{"compound": "yttrium gallium garnet (Y3Ga5O12)", "method": "r2SCAN", "heat of formation [eV per atom]": -2.82}
{"compound": "LaHfPd6", "space_group": "P4/mmm", "method": "r2SCAN", "shear modulus of elasticity [GPa]": 64, "modulus of elasticity [GPa]": 167}
{"compound": "L12-ordered AgAu3(211) surface", "method": "r2SCAN", "surface energy γ [J m⁻²]": 1.04}
{"compound": "γ-Ca2SiO4", "space_group": "Pnma", "system": "Al_i defect", "method": "r2SCAN", "remark": "may include the filling of a band", "single-atom aluminum binding energy in the host [eV]": -4.78, "single-Al insertion potential [V]": -1.59}
{"compound": "monoclinic AgHgS", "space_group": "C2/m", "method": "r2SCAN+rVV10", "heat of formation [eV per atom]": -0.14}
{"compound": "monoclinic Bi2Se3", "space_group": "C2/m", "method": "QSGW", "QSGW direct band gap [eV]": 1.15, "measured": "Bi2Se3 (quintuple-layer structure, R-3m): band gap 0.3 eV (ARPES)"}
{"compound": "orthorhombic Zr3Fe4Si4", "space_group": "Immm", "method": "r2SCAN+rVV10", "maximum local moment m_max [μ_B]": 2.19, "magnetisation μ_0M [T]": 0.00, "Fermi-level spin polarization magnitude [%]": 0.00, "lowest energy among non-FM spin configurations, referenced to FM [meV per magnetic atom]": -24}
{"compound": "monoclinic Co3In2O8", "space_group": "C2/m", "method": "r2SCAN+U", "ρ [g/cc]": 6.55, "formation energy with respect to competing phases [meV/atom]": 55, "electronic density of states at the Fermi level N(E_F) [per eV per atom]": 0.21}
{"compound": "hexagonal TaSe2", "space_group": "P6_3/mmc", "method": "vdW-DF-cx", "ρ [g/cc]": 8.84, "formation energy with respect to competing phases [meV/atom]": -52, "electronic density of states at the Fermi level N(E_F) [per eV per atom]": 0.83, "measured": "density 8.66 g/cm³ (2H)"}
{"compound": "Hf3SiC", "space_group": "Cmcm", "system": "dilute Co solute", "method": "PBEsol", "dissolution energy of cobalt [eV]": 0.35, "ΔH_sol(Co) at saturation [eV]": 1.17, "change in crystal volume on incorporating a single cobalt impurity [Å^3]": -1.7}
{"compound": "GdCu6O8Cl", "space_group": "Fm-3m", "method": "r2SCAN+U", "remark": "the magnetic order is undecided", "net magnetization [μB per atom]": 0.19}
{"compound": "triclinic K8Ag8Bi7ScCl40", "space_group": "P-1", "method": "HSEsol", "heat of formation [eV per atom]": -1.29}
{"compound": "tetragonal ordered Hf0.2Ti0.8N", "space_group": "I4/m", "method": "r2SCAN", "heat of formation [eV per atom]": -1.91}
{"compound": "zinc-blende InAs", "space_group": "F-43m", "method": "r2SCAN", "shear modulus of elasticity [GPa]": 29, "modulus of elasticity [GPa]": 74, "measured": "shear modulus 31.4 GPa (zincblende, isotropic polycrystal average), Young's modulus 74 GPa"}
{"compound": "rhombohedral Fe4RhGa2", "space_group": "R-3m", "method": "r2SCAN", "net magnetization [μB per atom]": 0.00}
{"compound": "tetragonal ordered BeSn0.5Si0.5P2", "space_group": "I-4", "method": "DD-RSH-CAM with spin-orbit coupling", "computed E_g [eV]": 1.70}